DFT results

CF4 phase II, under an applied pressure of 3 GPa
functional: r²SCAN+D3(BJ)
volume: 10 Å³ per atom
measured: CF4 (C2/c) at ambient pressure: volume 13.28 Å³/atom (diffraction)

VNiO4 [P2/c]
functional: r2SCAN
volume: 9 Å³ per atom

PuGe [Pnma], +1.5% (100) biaxial strain
functional: PET-OMat-S (machine-learned potential)
remark: doubtful: it relaxed to a cell whose proportions differ from the given one's by over 8%
volume: 24 Å³ per atom

PtReSe2Te2 [P-3m1]
functional: LDA
remark: doubtful
volume: 21 Å³ per atom

ordered Mg0.5Cd0.25Zn0.25Te [C2]
functional: r2SCAN
volume: 33 Å³ per atom

Ag8Ge [I4/mmm]
functional: PBEsol
volume: 17 Å³ per atom

ordered Sn0.5Ge0.5Pb2 [P-3m1], under an applied pressure of 2 GPa
functional: r2SCAN
volume: 35 Å³ per atom

MgVO3 [R-3], spins ferromagnetic
functional: r²SCAN+D3(BJ)-ATM
volume: 10 Å³ per atom
measured: MgVO3 (Cmmm): volume 13.88 Å³/atom (diffraction)

Co6Ta7 [R-3m], under uniaxial strain of +1% in the [0001] direction
functional: EAM (force field)
volume: 15 Å³ per atom

Tl2AsGeH [P21/m]
functional: rev-vdW-DF2
volume: 24 Å³ per atom

ZrBaS4 [C2/c]
functional: HSE06
volume: 30 Å³ per atom

In3SrBa2Si3H3 [R3]
functional: PBEsol
volume: 22 Å³ per atom

ZnAg2SiS4 [Pc], under uniaxial strain of +0.5% in the [001] direction
functional: r2SCAN
volume: 21 Å³ per atom

HgZnCuBSe4 [I-4], under uniaxial strain of -1% in the [100] direction
functional: r2SCAN
volume: 21 Å³ per atom

Co3Pt2Ni3 [R-3m]
functional: HSE06
remark: doubtful: the cell isn't fully relaxed
volume: 13 Å³ per atom

TiSiGe [Amm2], +1.5% (010) biaxial strain
functional: HISS
volume: 15 Å³ per atom